DFT results

DFT-PBEsol run on PbZr (Pm-3m, cubic) (remark: without LO-TO splitting) finished: highest Γ-point phonon frequency = 148 cm⁻¹
MACE-MPA-0 (machine-learned potential) run on Ta2AuMg (Pmmm) (remark: without LO-TO splitting) finished: highest Γ-point phonon frequency = 265 cm⁻¹
DFT-PBEsol run on L12 Ir3Ta, +2.25% (001) biaxial strain, out-of-plane dimension fixed (remark: without LO-TO splitting) finished: highest Γ-point phonon frequency = 160 cm⁻¹
DFT-PBEsol run on CuGaO2 (R3m, rhombohedral) (remark: without LO-TO splitting) finished: highest Γ-point phonon frequency = 552 cm⁻¹; vs expt.: CuGaO2 (rhombohedral delafossite, R-3m): highest zone-centre phonon = 729 cm⁻¹ (Raman spectroscopy)